{"compound": "Al4SbAs3", "space_group": "Pmm2", "method": "GGA-PBEsol", "transverse speed of sound in a polycrystal [km/s]": 3.057, "elastic Debye temperature [K]": 349.2}
{"compound": "ZrS2", "space_group": "P-3m1, no. 164", "system": "-0.75% biaxial strain in the (0001) plane", "method": "PBE+D3(BJ)", "remark": "without LO-TO splitting", "top optical phonon [cm-1]": 330, "experiment": "unstrained ZrS2 (1T trigonal, P-3m1): highest zone-centre phonon = 334 cm⁻¹ (300 K, micro-Raman spectroscopy)"}
{"compound": "K6MnTe4", "space_group": "P63mc, no. 186", "system": "spins alternating (0001) planes", "method": "SCAN", "largest spin moment on one atom [μB]": 4.236}
{"compound": "hcp Li", "space_group": "P63/mmc", "system": "-1% uniaxial strain along [11-20]", "method": "MEAM (force field)", "lowest optical phonon at the zone centre (negative if imaginary) [cm⁻¹]": 123.6}
{"compound": "Ni5Co3Al8", "space_group": "Pmmm", "method": "GGA-PBE", "density of states within about 0.4 eV of the Fermi level [states/eV per atom]": 0.468, "spin polarisation near the Fermi level [%]": 2.71, "largest spin moment on one atom [μB]": 0.694}
{"compound": "Zn2SSe", "space_group": "P3m1", "method": "r²SCAN", "volume [Å³/atom]": 21.2}
{"compound": "NiTi", "space_group": "P21/m, no. 11", "method": "PW91", "remark": "doubtful: it includes the strain energy of another functional's geometry", "energy of formation [eV/atom]": -0.41, "experiment": "NiTi (CsCl type, Pm-3m): formation enthalpy = -15.9 kcal/mol (298 K)"}
{"compound": "wurtzite MgTe", "space_group": "P63mc, no. 186", "system": "-3% biaxial strain in the (0001) plane", "method": "GW (G₀W₀@PBE)", "theoretical band gap [eV]": 3.65, "experiment": "unstrained MgTe (β, wurtzite, P63mc): band gap = 3.49 eV (direct)"}